Simulation summary

Fe₂Pt₃Al in #65, neutral iron vacancy, μ_Fe at the Fe-rich limit by r2SCAN meta-GGA => formation energy 0.2 eV
zinc-blende CdS in F-43m by r²SCANh => cell volume per atom 25 Å³/atom [lab value: volume 24.81 Å³/atom (diffraction)]
phosphorus oxynitride (PON) in #24, (011)-oriented surface by G0W0 from r²SCAN, with the vacuum from r²SCAN (remark: about 0.6 eV less on a face of like energy) => EA (G0W0) 2.85 eV, G0W0 ionization potential of the most stable surface 10.91 eV
HfTaSi in I4/mmm by r2SCAN meta-GGA => E_f -0.7 eV/atom
ScB4 in P4/mbm by r2SCAN meta-GGA => elastic shear modulus 106 GPa, Young's modulus 266 GPa
CuCd₂GaSe₄ (102) surface in #121 by r²SCAN+rVV10 => ionization potential (IP) 5.3 eV
SrCaMgP₂ in #36, silver interstitial by a hydrogen-like model (on r²SCAN+rVV10's band mass) (remark: a hydrogen-like estimate) => EC − ED 0.02 eV, depth of the defect's deepest level from the nearer band edge 0.02 eV
FeAlO₃ in #148 by r²SCAN+U => theoretical band gap 2.5 eV
Sc5AsSe4 in Immm by r2SCAN meta-GGA => elastic shear modulus 49 GPa, Young's modulus 124 GPa
WTeSe in #12 by r²SCAN+D4 => E_f -0.4 eV/atom
MgCdPo2 in R3m by HSE06 hybrid DFT => theoretical band gap 0.8 eV
AcH₂I in #164 by r²SCAN+rVV10 => energy per unit area required to peel a layer from the bulk 12.8 meV Å⁻²
Ti₆Ge₅ in #72 by r2SCAN meta-GGA => elastic shear modulus 93 GPa, Young's modulus 227 GPa
Ta₂Sn in #139 by r2SCAN meta-GGA => net magnetic moment μ 0.0 Bohr magnetons per atom
SrPdAl₆ (112) surface in #123 by r2SCAN meta-GGA => surface formation energy 1.2 J m⁻²
Fe₈Co₂Ga in #12 by r2SCAN meta-GGA => maximum local moment m_max 2.87 μB, magnetization 2.21 T, magnitude of the spin polarization at the Fermi level 37 %, E(lowest non-FM order) − E(FM) 119 meV per magnetic atom
LaPdCuSi₂ in #119 by r2SCAN meta-GGA => D_calc 6.84 g/cm^3, decomposition energy (negative if stable) 0 meV/atom, cohesive energy 5.04 eV/atom, density of states at the Fermi level 0.36 per eV per atom
Sc₂Zr₃Ge₄ in #62 by r2SCAN meta-GGA => elastic shear modulus 52 GPa, Young's modulus 135 GPa
CaZnSn (101̄2) surface in #186 by r2SCAN meta-GGA => surface formation energy 0.8 J m⁻²
BiNi2SbO6 in P-1, (1-12) surface by r²SCAN+U+rVV10 => ionization potential (IP) 6.5 eV
Mg2Ag30F in P4/mmm, no spin by r2SCAN meta-GGA => D_calc 9.62 g/cm^3, cohesive energy 2.85 eV/atom, density of states at the Fermi level 0.226 per eV per atom
C₃H₃O₃N₇ in #2, gallium-for-carbon substitution by the study of a defect (r²SCAN+rVV10, against HSE06's band edges) => defect formation enthalpy at mid-gap EF under the growth conditions most favourable to the defect 2.92 eV
Lu2H3As3O9 in Pnma by r2SCAN meta-GGA => E_f -1.8 eV/atom
Ca3InSn3 in P-1 by r²SCAN+rVV10 => cell volume per atom 29 Å³/atom
FePt2 in I4/mmm by r2SCAN meta-GGA => elongation of the equilibrium crystal habit 1, Wulff shape flatness 1.27, fractional area of the dominant set of symmetry-equivalent faces on the Wulff polyhedron 48 %, weighted surface energy γ̄ (Wulff shape) 1.88 J m⁻², ΔEf (5 nm particle) -0.090 eV/atom, sphericity of the Wulff shape 0.93
rock-salt TiN in Fm-3m by DFT-LDA => net magnetic moment μ 0.0 Bohr magnetons per atom
SnGeTe₂ in #6, hydrogen interstitial by a hydrogen-like model (on r²SCAN+rVV10's band mass) (remark: a hydrogen-like estimate) => depth of the defect's deepest level from the nearer band edge 0.00 eV, acceptor transition level relative to the valence band maximum 0.00 eV
Tl₂Nb₃S₆ in #155 by r²SCAN, for its lowest face => specific surface energy 0.11 J m⁻², electron work function 3.43 eV
CsTbCdTe3 in Cmcm by r²SCAN+rVV10 => bulk modulus B0 22 GPa
ZrRuSb in #216 by DFT (PBEsol) => net magnetic moment μ 0.0 Bohr magnetons per atom
Ca2ZrTiGe2O10 in P-1, (110) surface by r²SCAN+rVV10 => electron affinity (semilocal DFT) 3.74 eV, E_vac − E_VBM (semilocal DFT) 7.42 eV
calcium molybdate (CaMoO₄) in #125 by HSE06 hybrid DFT => theoretical min. direct gap 4.37 eV, theoretical electronic band gap Eg with SOC included 4.37 eV [lab value: CaMoO4 (I41/a): band gap 3.87 eV (powder, optical band gap)]